| Crystal | Symmetry | System | Method | Average volume per atom [Å³ per atom] | observed |
|---|---|---|---|---|---|
| trigonal Fe₃Co₁₀Pt | No. 156 | -2% biaxial strain parallel to (0001) | DFT-PBEsol | 10.7 | - |
| rhombohedral LiNbN₂ | No. 166 | - | DFT-r2SCAN | 10.4 | - |
| orthorhombic Na₂ZnBr₄ | No. 62 | -0.8% biaxial strain parallel to (001) | PET-OMat-S (machine-learned potential) | 31.1 | unstrained Na2ZnBr4 (Pnma): volume 29.81 Å³/atom (diffraction) |
| hexagonal HfVNi₆ | No. 187 | - | DFT-PBEsol | 11.6 | - |